Calculated properties

| formula | symmetry | system | method | remark | result | measured |
|---|---|---|---|---|---|---|
| V3S4 (vanadium sulfide) | C2/m | - | PBEsol | - | mean distance from the S site to its first shell of neighbours 2.388 Å | - |
| w-BN | - | - | PET-OMat-S (machine-learned potential) | without LO-TO splitting | highest zone-center phonon frequency 1111 cm-1 | BN (hexagonal, AA' stacking, P63/mmc): highest zone-centre phonon = 1366 cm⁻¹ (Raman spectroscopy) |
| ScTaB2 (scandium tantalum boride) | Pmn2_1 | -0.75% biaxial strain parallel to (010) | LDA | - | calculated band gap 0.00 eV | - |
| intermetallic IrCo2Al | P4/mmm | - | PBEsol | doubtful | lattice constant c 6.818 Å | - |
| TiSe2 | - | sheet | r²SCAN | - | work function 5.40 eV | - |
| Hg4Se3Te | P3m1 | on the lattice of Cd4Se3Te | Stillinger-Weber (force field) | - | elastic constant C44 15.71 GPa; Poisson's ratio (Hill average) 0.348; longitudinal speed of sound in a polycrystal 2.936 km/s; transverse speed of sound in a polycrystal 1.417 km/s; elastic Debye temperature 154.1 K | - |
| LaCuSTe | P21/c | +1.5% biaxial strain in the (010) plane, other dimensions held | PBE+D3 | - | hole mass (harmonic mean over directions) 0.339 m_e; energy relative to the unstrained cell 4.728 meV/atom; mean in-plane stress, positive in tension 2.073 GPa | - |
| AlN (aluminum nitride) | Fm-3m | - | PBE+D4 | - | calculated smallest direct gap 5.817 eV | AlN (F-43m): smallest direct gap = 5.93 eV (film, spectroscopic ellipsometry) |
| Na3Cl2Br | P-6m2 | -3% biaxial strain parallel to (0001) | PBEsol | - | lattice constant a 3.825 Å; lattice constant c 10.65 Å; density 2.704 g/cm³; mean distance to the nearest neighbour 2.810 Å; shortest distance from Cl to its first shell of neighbours 2.785 Å; longest distance from Cl to its first shell of neighbours 2.830 Å | - |
| ordered W0.5Mo0.5O3 | - | two-dimensional crystal | PBEsol | doubtful | electron affinity 7.53 eV | - |
| intermetallic Fe5Ni | Cmmm | +6.75% shear, axes [100] and [010] | PBE | - | density of states within about 0.2 eV of the Fermi level 0.988 states/eV per atom; spin polarisation near the Fermi level -43.73 %; largest spin moment on one atom 2.696 μB; energy relative to the unstrained cell 9.209 meV/atom; shear stress 3.601 GPa | - |
| MgZn5O6 (magnesium zinc oxide) | P3m1 | +2% biaxial strain parallel to (0001) | PBE+D3 | - | calculated smallest direct gap 1.258 eV | - |
| GeBi2Te4 | I-4m2 | at 2 GPa | MACE-MPA-0 (machine-learned potential) | - | volume 32.4 Å³/atom | GeBi2Te4 (R-3m) at ambient pressure: volume = 29.61 Å³/atom (diffraction) |
| TaPtTe4 (tantalum platinum telluride) | P2/m | at 6 GPa | PBE+D3(BJ) | - | volume 23.7 Å³/atom | - |
| NaYAsBr | P4/mmm | -3% biaxial strain parallel to (001) | optB88-vdW | - | volume 24.0 Å³/atom | - |
| PF5 | P6_3/mmc | - | SevenNet-l3i5+D3(BJ) (machine-learned potential) | - | volume 13.7 Å³/atom | - |
| CdZn2O3 (cadmium zinc oxide) | C2 | - | PBE | - | volume 13.8 Å³/atom | - |
| Sc2MgO4 | R3m | - | LDA | doubtful: it includes the strain energy of another functional's geometry | formation energy -3.73 eV/atom | - |
| B1 TlCl | - | - | MACE-MPA-0 (machine-learned potential) | without LO-TO splitting | highest zone-center phonon frequency 52 cm-1 | TlCl (Pm-3m): zone-centre TO phonon = 63.7 cm⁻¹ (single crystal, 298 K) |
| BaSr2O3 (barium strontium oxide) | P-3m1 | -1% [0001] uniaxial strain | rigid-ion Morse (force field) | - | volume 18.1 Å³/atom | - |
| BaCaZr2O6 (barium calcium zirconium oxide) | P4/mmm | initialized in form 2 of P4/mmm | HSE06@PBE | - | calculated smallest direct gap 5.481 eV | - |
| Ag2SnBr6 | Fm-3m | - | PBE | doubtful | hole mass (harmonic mean over directions) 1.211 m_e | - |
| Na2CaZrO4 (sodium calcium zirconium oxide) | P1 | - | PBEsol | - | energy relative to the C2/m order 8.767 meV/atom | - |
| ordered GaP0.75As0.25 | Pmm2 | - | GW (G₀W₀@PBE) | - | calculated band gap 1.87 eV | GaP0.75As0.25 (alloy, F-43m): band gap = 2.12 eV (300 K, indirect, single-crystal epitaxial film, optical measurement) |
| Ga3Al3N4Sb2 | P3m1 | - | rev-vdW-DF2 | - | density 5.190 g/cm³; mean distance to the nearest neighbour 2.155 Å; lattice constant a 3.136 Å; lattice constant c 22.15 Å; mean distance from the Ga site to its first shell of neighbours 2.628 Å | - |
| ordered Hf0.25Zr0.75S2 | I-42m | at 1 GPa | PBEsol | - | mean electron effective mass 0.20 m_e | - |
| cubic perovskite GeTiO3 | - | - | MACE-MPA-0 (machine-learned potential) | - | shear modulus (Hill average) 59.93 GPa; Young's modulus (Hill average) 159.5 GPa; elastic constant C11 271.9 GPa; elastic constant C12 99.64 GPa; elastic constant C44 46.83 GPa; Poisson's ratio (Hill average) 0.331 | - |
| Ti4Al2CN | P-3m1 | at 7.5 GPa | PBEsol | - | volume 12.7 Å³/atom | - |
| Nb2Ge (niobium germanide) | P-3m1 | - | PBEsol | - | elastic constant C13 140.3 GPa; elastic constant C33 255.9 GPa; elastic constant C44 72.86 GPa; Drude plasma energy (mean over directions) 5.402 eV; Drude plasma energy (in the basal plane) 5.369 eV; Drude plasma energy (along c) 5.467 eV | - |
| Lu2RuCoC2 (lutetium ruthenium cobalt carbide) | Pmmm | - | MACE-MPA-0 (machine-learned potential) | - | formation energy -0.35 eV/atom | - |
| CTa2 | P-3m1 | at the lattice parameters of CV2 | PET-MAD-S 1.6 (machine-learned potential) | - | bulk modulus 663 GPa | - |
| BaSnTi2O6 (barium tin titanium oxide) | I4mm | - | PBE | doubtful | mean electron effective mass 1.09 m_e | - |